First-principles data

SrLaZn2Sb2 (P-3m1) was studied in revTPSS, where its density of states within about 0.2 eV of the Fermi level equals 0.539 states/eV per atom. Within r2SCAN-L, Hf3TaCN3 (Pmm2) is found to have a volume of 11.5 Å³ per atom. Hf2O (P-3m1) was studied in r2SCAN, where its resistivity times mean free path, ρλ (in the basal plane) equals 23.55 10⁻¹⁶ Ω m² and its resistivity times mean free path, ρλ (along c) equals 13.44 10⁻¹⁶ Ω m². BeMgZn2S4 (P-42m) was studied in DD-r2SCANH, where its calculated smallest direct gap equals 4.867 eV. Within mBEEF, BeCa2O3 (Imm2) is found to have a volume of 11.8 Å³ per atom. SnZnSe2 (P6_3mc) (on the lattice of SnZnS2) was studied in r2SCAN+rVV10, where its lowest optical phonon at the zone centre (negative if imaginary) equals 21.19 cm⁻¹. AgTaCl6 (R-3) (-0.75% biaxial strain in the (0001) plane) was studied in PET-OMAD-S+D3(BJ) (machine-learned potential), where its volume equals 22.4 Å³ per atom. 1T-hafnium(IV) selenide was studied in LDA, where its lowest optical phonon at the zone centre (negative if imaginary) equals 101.9 cm⁻¹. Within v2-sregTM, LaTiSi3 (P6_3/mmc) (remark: doubtful) is found to have a density of states within about 0.2 eV of the Fermi level of 0.268 states/eV per atom. Within BEEF-vdW, SrMg7O8 (P3m1) is found to have a bulk modulus of 100 GPa. Within LDA, beta-gallium monotelluride (+2.4% uniaxial strain along [1-100]) is found to have a volume of 29.6 Å³ per atom. As measured, unstrained GaTe (C2/m) has a volume of 29.94 Å³/atom (diffraction). anatase TiO2 (I41/amd) was studied in evGW0@r2SCAN, where its calculated band gap equals 3.95 eV. In experiments on it, the band gap is 3.3 eV (anatase, 298 K, stated as direct).